Formula; Space group; Case; Functional; Remark; Calculated VBM–CBM gap [eV]; observed
GeSi3; R3m, rhombohedral; -; PBE; -; 0.55; -
BeLiAs; P4/nmm, tetragonal; uniaxial [100] strain of +1%; PBEsol; -; 0.84; -
NiRuGe2; P21, monoclinic; +1.5% biaxial strain parallel to (010), zero out-of-plane strain; r2SCAN; -; 0.00; -
GaSc4N5; C2/m, monoclinic; with the lattice vectors of Sc4InN5; PBE; -; 0.47; -
AgAsS2; R-3, rhombohedral; -; PBE; -; 1.00; AgAsS2 (phase not stated): band gap 2.11 eV (295 K, indirect, polarization parallel to crystal axis, indirect absorption edge)
InScGa2O6; R3, rhombohedral; -; r2SCAN; -; 3.56; -
WMoP2Br2; P-6m2; at 1.5 GPa; r2SCAN+rVV10; -; 0.00; -
Cs2AgSbCl6 double perovskite; Fm-3m; -; HSE06@PBE; -; 2.15; -
PbSnSSe; Pm, monoclinic; uniaxial [010] strain of -2.25%; TPSS; -; 0.53; -
Cd5Se2Te3; I-4m2; -; AM05+U; -; 0.51; CdSe0.4Te0.6 (alloy): band gap 1.32 eV (minimum of gap versus composition)
TiZr3Ba4O12; P4/mmm, tetragonal; -; PBE0; -; 4.05; -
AlInSe3; Cm, monoclinic; with the lattice vectors of InAlS3; PBE+D3(BJ); -; 0.00; -
Cd3Cs2N2S; P6/mmm, hexagonal; -; LDA; doubtful: the gap is so narrow that the bands may be crossed or inverted; 0.03; -
Ga3InP4; Cm; -; PBE0@PBE; -; 2.33; -
MnK2S2; Ibam, orthorhombic; -; PBEsol; not the ground state; 0.96; -
pyrochlore cadmium pyrotantalate; -; -; RPBE; -; 2.29; band gap 3.35 eV
ZrNbN2; P-6m2, hexagonal; -; WC; -; 0.00; -
In2PN; P3m1; -; PBEsol; -; 0.00; -
MgH4As2O8; P-1, triclinic; -; HSE06@PBE; -; 5.41; -
ZrNbCN; P4/mmm, tetragonal; -; WC; -; 0.00; -
SnGeO4; Cmmm; +3% uniaxial strain along [001]; mBJ; -; 2.69; -
Si5GeN8; Pm, monoclinic; +1.5% biaxial strain parallel to (001), zero out-of-plane strain; GFN1-xTB (tight binding); -; 3.58; -
SnVO4; Cmmm, orthorhombic; -; PBE+U; -; 1.94; -
LaBiAl2O6; I-42m; -0.75% biaxial strain in the (001) plane; optB88-vdW; -; 2.52; -
MoWSe4; P-6m2, hexagonal; (0001) plane strained biaxially by +4.5%; GFN1-xTB (tight binding); -; 0.44; Mo0.5W0.5Se2 (monolayer, P63/mmc): optical gap 1.57 eV (monolayer, 300 K, photoluminescence)
Al2ScLaO6; I-42m, tetragonal; -; SCAN; -; 3.56; -
CuPt-type GaInP2; -; (0001) plane strained biaxially by -2%; HSE06@PBE; -; 1.37; unstrained Ga0.5In0.5P (CuPt-ordered, R3m): band gap 1.85 eV (298 K, ordered alloy, smallest gap observed)
Zn4MgS3Se2; R3m, rhombohedral; (0001) plane strained biaxially by -1.6%; rSCAN; -; 2.28; -
In8P3As5; Amm2; -; r2SCAN; -; 0.40; -
SnSi4C5; P3m1, trigonal; -; PBE+D3(BJ); -; 0.62; -
SnSi3CGe3; Pm, monoclinic; (001) plane strained biaxially by +1%; optB88-vdW; -; 0.00; -
AlNiCuTi; P4mm, tetragonal; -; PBEsol; -; 0.00; -